Calculated properties

ordered Ge₀.₅Si₀.₅O₂ [I4₁/amd, No. 141] by SevenNet-l3i5 (machine-learned potential) → enthalpy of formation -1.86 eV atom⁻¹
TiS, (11-20) film, about 8 Å thick, with Se for the outermost S by DFT (r2SCAN) → electron work function 3.89 eV
IrO₂(100) surface [P4₂/mnm, No. 136], 6.7 Å slab by DFT (PBEsol) → mean nearest-neighbour (NN) spacing 1.941 Å, slab thickness between the outermost nuclei 6.473 Å, shortest nearest-neighbor distance 1.937 Å
Zn₆S₅Se [P3m1, No. 156], sulfur-site phosphorus (site 1 of 5), 6.67% P-doped by DFT (PBEsol) → lattice parameter along the a axis 3.808 Å, lattice constant c 18.83 Å, average distance from the dopant site to its 4 nearest neighbors 2.296 Å, volume change per atom 0.060 %
BiInSe₃, sheet by HSE06@PBE (remark: doubtful) → electron affinity χ 4.42 eV
Ni₂TlS₂ [I4/mmm, No. 139] by DFT (PBE) → DOS near EF (about ±0.4 eV) 0.933 states/eV per atom
Mg₃Sb₂ [C2/m, No. 12], neutral antimony self-interstitial, Mg-rich chemical potentials, 30 atoms per supercell, biaxial ε∥ = -2% in (10-10) by PET-OMat-S (machine-learned potential) → defect formation energy 2.73 eV
MnCdV₂O₇ [C2, No. 5] by DFT (r2SCAN) → largest atomic spin magnetic moment 4.045 μ_B, ΔH_mix relative to Mn₂V₂O₇ (C2/m) and Cd₂V₂O₇ (C2/m) 1.793 meV atom⁻¹
TiPdSi₂(010) surface [Pmn2₁, No. 31], 11.4 Å slab by PET-MAD-S 1.6 (machine-learned potential) → surface energy per unit area 0.99 J/m²
chalcopyrite-type ZnGeP₂(110) surface, 5.8 Å slab by DFT (PBEsol) → mean nearest-neighbour (NN) spacing 2.300 Å, slab thickness between the outermost nuclei 4.444 Å, shortest nearest-neighbor distance 2.232 Å
SrZn₂Sb₂(11-20) surface [P-3m1, No. 164], 4.6 Å slab by DFT (PBE) → electron affinity χ 3.05 eV
Bi₂InSbTe₆, neutral antimony antisite on the bismuth site (site 1 of 2) in a sheet, 20 atoms per supercell by HSE06@PBE (remark: doubtful) → electron affinity χ 4.75 eV
Ga₄C [R-3m, No. 166], neutral vacant gallium site (4-fold site), 30 atoms per supercell by DFT (PBE) (remark: doubtful: a label or description may not fit the structure that was computed) → mean radial displacement of the defect's first coordination shell (positive outward) 0.350 Å
ordered Al₀.₇₅Ga₀.₂₅P [P-43m, No. 215], neutral aluminum antisite on the phosphorus site, 32 atoms per supercell by DFT (PBE) → computed max. energy gap near EF 0.340 eV, computed energy gap between occupied and unoccupied states 0.000 eV
InGaZnO4 [R3m], neutral In-on-Zn antisite, 28-atom cell, from the pure elements by PBE+D3 (remark: doubtful: it includes the strain energy of another functional's geometry) → defect formation energy 1.22 eV
2H-WSe₂, neutral vacant tungsten site, supercell of 24 atoms, under tungsten-rich conditions by DFT (LDA) (remark: doubtful: it includes the strain energy of another functional's geometry) → defect formation energy 4.71 eV
rutile HfO₂(100) surface, 12.0 Å slab by DFT (r2SCAN) → mean nearest-neighbour (NN) spacing 2.016 Å, slab thickness between the outermost nuclei 11.57 Å, shortest nearest-neighbor distance 1.969 Å
Ti₂CuAl [Pmmm, No. 47], neutral titanium antisite on the aluminum site, 32 atoms per supercell by DFT (PBE) → DOS near EF (about ±0.4 eV) 0.975 states/eV per atom
Heusler MnNi₂Sb(110) surface, 4.2 Å slab by RPBE → DOS near EF (about ±0.2 eV) 0.754 states/eV per atom, spin polarization around the Fermi energy -34.01 %, largest atomic spin magnetic moment 4.194 μ_B
AlPO₄ [I-4, No. 82] by HSE06@PBE → computed smallest valence-to-conduction band gap at the same k-point 7.556 eV
NaScZn4N4 [P2/m], neutral Zn vacancy (4-fold site), 30-atom cell, from the pure elements by r2SCAN+D3(BJ)-ATM (remark: doubtful: it includes the strain energy of another functional's geometry) → defect formation energy 2.49 eV
InGaAsSb [P3m1, No. 156], +0.5% biaxial strain in the (0001) plane, indexed on the ordered cell by PBE+D3(BJ) → DOS near EF (about ±0.4 eV) 0.137 states/eV per atom
stishovite (SiO₂) [P4₂/mnm, No. 136], (110) facet, 14.8 Å slab by MACE-MPA-0 (machine-learned potential) → surface energy per unit area 1.02 J/m² [lab value: SiO2 (amorphous, fused silica): mean surface energy = 0.3 J/m² (approximate, solid-vapour)]
TiS2 [P-3m1] by PBE+D3(BJ) → enthalpy of formation -1.43 eV atom⁻¹ [lab value: formation enthalpy = -400.8 kJ/mol, or -1.385 eV/atom (298.15 K)]
anti-NiAs-type NbN by DFT (LDA) (remark: doubtful: it includes the strain energy of another functional's geometry) → enthalpy of formation -1.76 eV atom⁻¹ [lab value: NbN (phase not stated): formation enthalpy = -237.7 kJ/mol (298 K)]
SnSb [P4/mmm], (100) surface, 12.4 Å film by DFT (PBE) → mean nearest-neighbour (NN) spacing 3.005 Å, slab thickness between the outermost nuclei 9.305 Å, shortest nearest-neighbor distance 2.929 Å
MoO₃, molybdenum-site tantalum in a sheet, 25% Ta-doped by r2SCAN+rVV10 → cell spin magnetic moment 1 μ_B, largest atomic spin magnetic moment 0.630 μ_B
ordered Zn₀.₂₅Cd₀.₇₅S [P-43m, No. 215], neutral vacant zinc site, pure-element reservoirs, 32-atom supercell by DFT (r2SCAN) → defect formation energy 4.81 eV
Sn2Si3GeN8 [Pm] by DFT (PBEsol) → mean electronic dielectric constant ε∞ 5.325, long-wavelength refractive index n∞ averaged over polarisation directions 2.308
orthorhombic WP by DFT (r2SCAN) → atomic volume 14.6 A^3/atom [lab value: volume = 14.39 Å³/atom (diffraction)]
ordered Sn₀.₂₅Ge₀.₆₂₅Si₀.₁₂₅ [P3m1, No. 156], germanium-site phosphorus (site 1 of 5), 20% P-doped by AM05 → DOS near EF (about ±0.4 eV) 0.339 states/eV per atom
GeTe, sheet by vdW-DF-cx → computed VBM–CBM gap 0.87 eV